Simulation summary

Compound	Symmetry	Theory	Volume per atom [Å³ per atom]	measured
Sr$_{24}$ZrTi$_7$O$_{40}$	I$\bar{4}$m2	r2SCANh	15.2	-
HfNb$_5$C$_6$	C2/m	DFT (r2SCAN)	11.4	-
Gd$_3$Ni$_6$Si$_2$	Im$\bar{3}$m	DFT (r2SCAN)	15.3	-
o-MoRuP	-	DFT (r2SCAN)	13.5	-
CuTaF$_6$	R$\bar{3}$	r2SCAN+rVV10	13.2	-
LaAgF$_4$	P3	DFT (r2SCAN)	14.6	-
Zr2RuGa3	P63/mmc	r2SCAN+rVV10	16.5	-
Na$_5$Zr$_2$F$_{13}$	C2/m	r2SCAN+rVV10	13.0	volume = 13.34 Å³/atom (diffraction)
AgSc$_6$S$_4$	Cmcm	DFT (r2SCAN)	19.1	-
ScAlGe	Cmcm	DFT (r2SCAN)	17.9	-
Mg$_2$Te$_3$O$_8$	C2/c	hybrid DFT (HSE06)	14.8	-
MoIn$_3$Al$_8$Sb$_{12}$	P1	r2SCAN+rVV10	30.5	-
Pd$_{13}$B$_2$	P$\bar{1}$	DFT (r2SCAN)	14.1	-
Sc$_5$InN$_4$	R$\bar{3}$m	DFT (r2SCAN)	13.6	-
Ti4NbN4	I4/m	DFT (r2SCAN)	10.7	-
Cd$_2$ZnTe$_3$	Cc	hybrid DFT (HSE06)	33.1	-
Mg$_5$Rh$_2$	P6$_3$/mmc	DFT (r2SCAN)	18.1	volume = 18.09 Å³/atom (diffraction)
Ti$_4$GaC$_2$	P6$_3$/mmc	DFT (r2SCAN)	13.4	-
FeB-type hafnium monosilicide	-	DFT-PBEsol	16.7	volume = 16.97 Å³/atom (diffraction)
YAg$_7$Al$_5$	Imm2	DFT (r2SCAN)	17.4	-
La$_4$Ru	Pbcm	DFT (r2SCAN)	33.2	-
FeSb$_3$O$_7$	P2$_1$	r2SCAN+rVV10	12.9	-
NbMo	Cmmm	DFT (r2SCAN)	16.7	-
UCo$_4$B	P6/mmm	DFT (r2SCAN)	11.9	-